With PBE+D3, we obtain for chalcopyrite CuGaTe2 [I-42d] an elastic stiffness constant C33 of 75.8 GPa, an elastic stiffness constant C44 of 34.6 GPa and an elastic stiffness constant C66 of 35.2 GPa.

Calculations on Mn5Si3O12 [Ia-3d] with PBEsol yield a m_spin(Mn) of 4.24 μB.

With PBE, we obtain for A15 Cr3Ga [Pm-3n] a m_spin(Cr) of 0.00 μB.

Measurements on Al2Ca3Si3O12 (Ia-3d) find a longitudinal speed of sound of 9.33 km/s (from the bulk and shear moduli), a transverse speed of sound of 5.453 km/s (grossular garnet, 300 K, isotropic average from elastic moduli) and a Debye temperature of 824 K (grossular garnet, 300 K). With rVV10, we obtain for Al2Ca3Si3O12 garnet a longitudinal sound velocity of 9.11 km s⁻¹, a shear sound velocity of 5.33 km s⁻¹ and a θ_Debye of 799 K.

Measurements on Bi2Mg2Ca (P-3m1) find a volume of 29.76 Å³/atom (diffraction). With r2SCAN+rVV10, we obtain for Bi2Mg2Ca [P-3m1] an average volume per atom of 30 A^3/atom.

Experiment gives YMg (Pm-3m) a shear modulus of 26.8 GPa (Voigt average from measured stiffnesses), a C11 of 53.3 GPa and a C12 of 36.4 GPa. Calculations on B2 YMg [Pm-3m] with LAK yield an isotropic shear modulus of 30.1 GPa, a tensile modulus (isotropic) of 74.2 GPa, a ν (polycrystalline) of 0.231, an elastic stiffness constant C11 of 65.1 GPa, an elastic stiffness constant C12 of 36.4 GPa and an elastic stiffness constant C13 of 36.4 GPa.

Calculations on TiNiSb [F-43m] with HSE06 (remark: in its own antiferromagnetic order) yield a net spin moment of 0.0 Bohr magnetons per atom.

Experiment gives NiO (Fm-3m) a = 4.17 Å (rock salt). With vdW-DF-cx, we obtain for rock-salt NiO a unit cell dimension a of 4.137 Å.

In the lab, VAgRb2S4 (Fddd) shows a = 5.82, b = 13.359, c = 23.184 Å (diffraction, on the paper's own axes). With PBE+D3, we obtain for VAgRb2S4 [Fddd] a unit cell dimension a of 5.757 Å, a unit-cell parameter b of 13.256 Å and a c lattice constant of 22.872 Å.

Experiment gives Li2Te (Fm-3m) a volume of 22.93 Å³/atom (diffraction). Calculations on antifluorite Li2Te with optB86b-vdW yield an average volume per atom of 23 A^3/atom.

With PBE+D3, we obtain for A15 V3Ge a net spin moment of 0.0 Bohr magnetons per atom.

Experimentally, GeS2 (Fdd2) has a = 11.66, b = 22.34, c = 6.86 Å (diffraction, on the paper's own axes). Calculations on orthorhombic GeS2 with PBE+D3 yield a unit cell dimension a of 11.787 Å, a unit-cell parameter b of 22.532 Å and a c lattice constant of 6.832 Å.